| crystal | symmetry | case | theory | remark | result | measured |
|---|---|---|---|---|---|---|
| WPtGe | P-62m | - | GGA-PBE | - | mean atomic volume 15.7 Å3/atom | - |
| In2Ga2NAs3 | Pm | - | PET-MAD-S 1.6 (machine-learned potential) | - | mean atomic volume 22.0 Å3/atom | - |
| rock salt LiCl | No. 225 | - | PW91 | - | CBM effective mass 0.45 m_e | - |
| tetragonal AlCoRuNb | No. 99 | - | GGA-PBE | - | B0 200 GPa | - |
| 19H-SiC | No. 156 | - | GGA-PBEsol | - | cell parameter a 3.080 Å; lattice parameter c 47.87 Å; ρ_calc 3.216 g/cm3; mean nearest-neighbor separation 1.886 Å; shortest Si–X distance (X any atom) 1.885 Å | a = 3.08, c = 47.85 Å (19H); SiC (4H, P63mc): density 3.16 g/cm³ |
| orthorhombic Ag2GeO3 | No. 36 | - | DFT-LDA | doubtful | density of states N(E) averaged over approximately EF ± 0.4 eV 0.072 states/eV per atom | - |
| tetragonal FeLaSi | No. 129 | uniaxially strained by +1% along [110] | MACE-MPA-0 (machine-learned potential) | without LO-TO splitting | ω_max(Γ) 336 1/cm | - |
| alpha-BeSO4 | - | - | rSCAN | doubtful: it includes the strain energy of another functional's geometry | ΔHf -1.97 eV per atom | formation enthalpy -1205.2 kJ/mol (alpha) |
| Bi3AlN4 | P-43m | - | GGA-PBE | - | ρ_calc 8.110 g/cm3; mean nearest-neighbor separation 2.118 Å; cell parameter a 5.258 Å; ⟨d⟩ from the Bi site to its 4 NNs 2.408 Å | - |
| tetragonal InY2N3 | No. 139 | - | LAK | - | calculated E_gap 1.45 eV | - |
| orthorhombic ordered AlAs0.2Sb0.8 | No. 44 | - | SevenNet-0+D3(BJ) (machine-learned potential) | - | mean atomic volume 27.7 Å3/atom | - |
| SnHf2S3Se3 | - | sheet | r²SCAN | - | directional harmonic mean hole mass ⟨1/mh*⟩⁻¹ 0.263 m_e | - |
| tetragonal SnMnCu2S4 | No. 121 | at the lattice parameters of Cu2MnSnSe4 | GGA-PBEsol | - | largest on-site spin moment 4.122 μ_B | SnMnCu2S4 (I-42m): ordered moment 4.28 μB (for Mn, at 2 K, by neutron diffraction, on a single crystal) |
| monoclinic ordered Zn0.5Cd0.5SiO3 | No. 8 | (010) plane strained biaxially by -1.5% | GGA-PBEsol | - | mean atomic volume 9.4 Å3/atom | - |
| tetragonal Al2Ru4NbTi | No. 123 | (001) plane strained biaxially by +2% | r²SCAN | - | out-of-plane strain ε⊥ for the (001) orientation -1.490 % | - |
| rhombohedral BiGa | No. 166 | - | GGA-PBEsol | doubtful | total energy with respect to the CsCl structure type 49.80 meV atom⁻¹ | - |
| Hg2SSe | Cm | - | GGA-PBEsol | - | mean atomic volume 27.3 Å3/atom | - |
| hexagonal SnC | No. 186 | (0001) plane strained biaxially by +2% | r²SCAN | - | mean atomic volume 16.6 Å3/atom | - |
| LaYGa2O6 | P4/mmm | - | GGA-PBEsol | - | mean atomic volume 11.2 Å3/atom | - |
| monoclinic AlIn5P6 | No. 6 | (001) plane strained biaxially by +1% | GGA-PBE | - | CBM effective mass 0.06 m_e | - |
| monoclinic ordered Mg0.125Cd0.5Zn0.375O | No. 6 | +2.4% strain along [001], no Poisson relaxation | HSE06@PBE | - | calculated E_gap 1.74 eV | - |
| tetragonal TiPbO3 | - | - | GGA-PBEsol | - | softest optical mode frequency at q = 0 (negative if unstable) 89.39 1/cm; direction-averaged optical dielectric constant 7.188 | electronic permittivity 6.25 |
| tetragonal MoRe2O9 | No. 123 | - | CHGNet 0.3.0 (machine-learned potential) | - | mean atomic volume 13.8 Å3/atom | - |
| ordered TiSnS3.5Se0.5 | - | sheet, uniaxial strain of +1.6% parallel to the shortest primitive vector | GGA-PBEsol | - | transverse in-plane strain ε_trans -0.669 % | - |